{"formula": "PaBeCsS4", "sg": "P21/m", "xc": "r2SCAN+rVV10", "V/N [Å³/atom]": 24.5}
{"formula": "VAgRb2Te4", "sg": "Fddd", "xc": "r2SCAN+rVV10", "V/N [Å³/atom]": 35.7}
{"formula": "Ca2ZnGa2", "sg": "C2/m", "xc": "r²SCAN", "V/N [Å³/atom]": 22.9}
{"formula": "ZnAuCu2Y4", "sg": "R-3m", "xc": "r²SCAN", "V/N [Å³/atom]": 21.9}
{"formula": "C6H8N2O3S", "sg": "P21/c", "xc": "r2SCAN+rVV10", "V/N [Å³/atom]": 9.2, "experimental value": "volume 9.51 Å³/atom (295 K, diffraction)"}
{"formula": "Ti4NbS8", "sg": "R-3m", "xc": "r²SCAN", "V/N [Å³/atom]": 18.1}
{"formula": "Ga2CuNi3Hf2", "sg": "P3m1", "xc": "r²SCAN", "V/N [Å³/atom]": 14.3}
{"formula": "ZnMg2Si", "sg": "Amm2", "xc": "r²SCAN", "V/N [Å³/atom]": 18.7}